Calculated properties

Task: estimate the PBE+D3(BJ) result for WReS<sub>4</sub> (space group P-6m2).
Answer: crystal density 8.055 g cm⁻³, mean nearest-neighbour (NN) spacing 2.401 Å, unit cell dimension a 3.147 Å, c 11.98 Å and Re-site bond length averaged over the 6 nearest neighbours 2.395 Å

Q: What does DFT-PBE give for Ba2SnRuO6 (space group C2/m)?
A: The crystal density is 6.833 g cm⁻³, the mean nearest-neighbour (NN) spacing is 2.193 Å, the unit cell dimension a is 11.06 Å, the b lattice parameter is 3.296 Å, the c is 7.869 Å and the ∠(a, c) of the conventional cell is 90.29 deg.

Task: estimate the DFT-PBE result for Co<sub>3</sub>Mn<sub>3</sub>N<sub>8</sub> (space group R-3m).
Answer: crystal density 5.866 g cm⁻³, mean nearest-neighbour (NN) spacing 1.856 Å, unit cell dimension a 5.702 Å, c 13.68 Å and N-site bond length averaged over the 4 nearest neighbours 1.921 Å

Q: What does DFT (r2SCAN) give for KBiSn2O6 (space group Fm-3m)?
A: The crystal density is 7.303 g cm⁻³, the mean nearest-neighbour (NN) spacing is 2.189 Å, the unit cell dimension a is 8.087 Å and the Sn-site bond length averaged over the 6 nearest neighbours is 2.022 Å.

Task: estimate the DFT-PBEsol result for InYSc<sub>4</sub>N<sub>6</sub> (space group C2/m).
Answer: crystal density 5.410 g cm⁻³, mean nearest-neighbour (NN) spacing 2.225 Å, unit cell dimension a 5.586 Å, b lattice parameter 9.758 Å, c 5.582 Å and ∠(a, c) of the conventional cell 109.3 deg

Q: What does DFT-PBEsol give for PbFe<sub>2</sub> (space group P6<sub>3</sub>/mmc)?
A: The crystal density is 11.65 g cm⁻³, the mean nearest-neighbour (NN) spacing is 2.596 Å, the unit cell dimension a is 4.451 Å, the c is 5.297 Å and the Pb-site bond length averaged over the 11 nearest neighbours is 2.759 Å.

Task: estimate the DFT (r2SCAN) result for A15 Cr3Pt (space group Pm-3n) (started as P42/mmc).
Answer: crystal density 11.75 g cm⁻³, mean nearest-neighbour (NN) spacing 2.383 Å, unit cell dimension a 4.630 Å and shortest interatomic distance involving Pt 2.588 Å
In experiments on it, a = 4.712 Å (diffraction).

Q: What does DFT-PBEsol give for In<sub>4</sub>YN<sub>5</sub> (space group R-3m)?
A: The crystal density is 7.952 g cm⁻³, the mean nearest-neighbour (NN) spacing is 2.344 Å, the unit cell dimension a is 3.338 Å, the c is 40.14 Å and the In-site bond length averaged over the 6 nearest neighbours is 2.343 Å.